compound; space group; case; experimental value; functional; computed E_g^dir [eV]
anatase TiO2; I41/amd; -; smallest direct gap = 3.98 eV (anatase, experiment quoted from earlier work); HSEsol; 3.947
Ge8S2Se5Te; No. 6; under uniaxial strain of +1% in the [100] direction; -; LDA; 0.651
MgCd2HgS4; Cm; on the lattice of MgCd2HgSe4; -; HSE06@PBE; 1.701
PbS; -; sheet; -; PBEsol; 1.547